With GGA-PBEsol, we obtain for CoRuNi2Ge4 (space group No. 6) (-1.2% uniaxial strain along [010]) a density of states within about 0.2 eV of the Fermi level of 0.423 states/eV per atom, an energy relative to the unstrained cell of 0.598 meV/atom and a uniaxial stress, positive in tension of -1.109 GPa.
With PBE+D3(BJ), we obtain for InB3N4 (space group No. 187) (remark: doubtful) a density of states within about 0.2 eV of the Fermi level of 0.136 states/eV per atom.
Calculations on YCd4SbO4 (space group No. 123) (at 7.5 GPa) with GGA-PBE yield a volume of 17.0 Å³/atom.
With GGA-PBE, we obtain for CaHfTa2O8 (space group No. 3) (-2.4% uniaxial strain along [001], other dimensions held) a theoretical band gap of 4.12 eV.
Calculations on Co2Ni2Pd (space group No. 166) with PET-OMat-S (machine-learned potential) yield a bulk modulus of 176 GPa.
With GGA-PBEsol, we obtain for ordered Hf0.75Zr0.25O2 (space group No. 121) (on the lattice of Hf3TiO8) (remark: doubtful) a hole mass (harmonic mean over directions) of 1.188 m_e.
Calculations on Li2AuGa (space group No. 216) with GGA-PBEsol yield a volume of 14.5 Å³/atom. Experimentally, it has a volume of 14.81 Å³/atom (diffraction).
With GGA-PBE, we obtain for Ti3Mo3Co7 (space group R3m) (remark: doubtful: it includes the strain energy of another functional's geometry) an energy of formation of -0.17 eV/atom.
Calculations on gallium phosphide (-1% biaxial strain in the (001) plane) with PBEsol+D3(BJ) (remark: without LO-TO splitting) yield a top optical phonon of 383 cm-1. Experimentally, unstrained GaP (zincblende, F-43m) has a highest zone-centre phonon of 365 cm⁻¹ (quoted experimental phonon frequency).
Calculations on barium iron niobate (space group No. 123) with GGA-PBEsol yield a lattice constant a of 3.994 Å, a lattice constant c of 8.261 Å, a density of 6.546 g/cm³ and a mean distance to the nearest neighbour of 2.138 Å.
With SevenNet-0 (machine-learned potential), we obtain for La3Si2 (space group No. 127) (-1.5% biaxial strain in the (110) plane) a volume of 27.6 Å³/atom.
Calculations on HfSi3O8 (space group No. 5) with GGA-PBE (remark: doubtful) yield a hole mass (harmonic mean over directions) of 4.746 m_e.
Calculations on a 2D slab of W2MoS3Se3 (+2.4% uniaxial strain in its plane, at right angles to a shortest lattice vector) with BLYP (remark: doubtful) yield an electron affinity of 3.68 eV.
Calculations on BiAlO3 (space group No. 155) with HSEsol yield a theoretical smallest direct gap of 2.104 eV.
With HSE06@PBE, we obtain for cadmium metastannate (space group No. 12) a theoretical band gap of 2.33 eV. As measured, CdSnO3 (Pnma) has a band gap of 3.0 eV (powder).
Calculations on CaSrNF (space group No. 160) (+1% biaxial strain in the (0001) plane, other dimensions held) with GGA-PBEsol (remark: without LO-TO splitting) yield a top optical phonon of 441 cm-1.
With GGA-PBEsol, we obtain for BaSc2HfO6 (space group No. 123) (on the lattice of BaAl2HfO6) a mean distance to the nearest neighbour of 2.001 Å and a mean distance from the Sc site to its 6 nearest neighbours of 1.888 Å.
With rev-vdW-DF2, we obtain for ZnSnS2 (space group No. 129) (at 2 GPa) a density of states within about 0.2 eV of the Fermi level of 0.245 states/eV per atom.
Calculations on Si2N2O (space group Cmc21) (+3% biaxial strain in the (001) plane) with SevenNet-l3i5+D3(BJ) (machine-learned potential) yield an energy relative to the unstrained cell of 21.69 meV/atom and a mean in-plane stress, positive in tension of 9.824 GPa.
Calculations on hexagonal Ni2In (at 2 GPa) with GGA-PBE yield a change in volume of -1.416 %.
With GGA-PBE, we obtain for FePtAs (space group P-62m) a volume of 15.0 Å³/atom.
Calculations on AlB2-type calcium disilicide (space group No. 191) with PBE+D3(BJ) yield a volume of 19.7 Å³/atom. Experimentally, CaSi2 (P-3m1) has a volume of 22.25 Å³/atom (diffraction).
Calculations on KLaTi2O6 (space group Amm2) (at 8 GPa) with GW (G0W0@PBE) yield a theoretical band gap of 3.36 eV.
With GGA-PBEsol, we obtain for ZrTiNbN3 (space group No. 156) a lattice constant a of 3.096 Å, a lattice constant c of 7.582 Å, a density of 7.228 g/cm³ and a mean distance to the nearest neighbour of 2.170 Å.
With GGA-PBE, we obtain for ordered Hg0.5Zn0.5S (space group No. 160) (on the lattice of CdZnS2) an elastic constant C33 of 112.6 GPa, an elastic constant C44 of 19.43 GPa, a Poisson's ratio (Hill average) of 0.347, a longitudinal speed of sound in a polycrystal of 3.902 km/s, a transverse speed of sound in a polycrystal of 1.889 km/s and an elastic Debye temperature of 221.6 K.
With GGA-PBEsol, we obtain for In2BSb2As (space group Imm2) a density of 5.939 g/cm³, a mean distance to the nearest neighbour of 2.392 Å, a lattice constant a of 4.074 Å, a lattice constant b of 12.64 Å, a lattice constant c of 6.071 Å and a mean distance from the B site to its 4 nearest neighbours of 2.277 Å.
With PBE+U, we obtain for PrSm2NiO6 (space group No. 36) an energy of formation of -3.10 eV/atom.
Calculations on GeSc2SeTe3 (space group No. 44) with GGA-PBEsol yield a theoretical smallest direct gap of 0.346 eV.
With GGA-PBE, we obtain for TiVSi4 (space group Amm2) a longest distance from Si to its first shell of neighbours of 3.040 Å.
Calculations on PbZrO3 (space group Amm2) with r²SCAN yield an energy relative to the Pm-3m structure of -47.93 meV/atom.
Calculations on ordered Ga0.5Al0.5P (space group No. 156) (P3m1 order with 25% unlike pairs) with PBE+D3(BJ) (remark: doubtful: it includes the strain energy of another functional's geometry) yield an energy of formation of -0.53 eV/atom.
With GW (G0W0@PBE), we obtain for TiSnS4 (space group P-3m1) (+1.6% biaxial strain in the (0001) plane, other dimensions held) a theoretical smallest direct gap of 1.530 eV.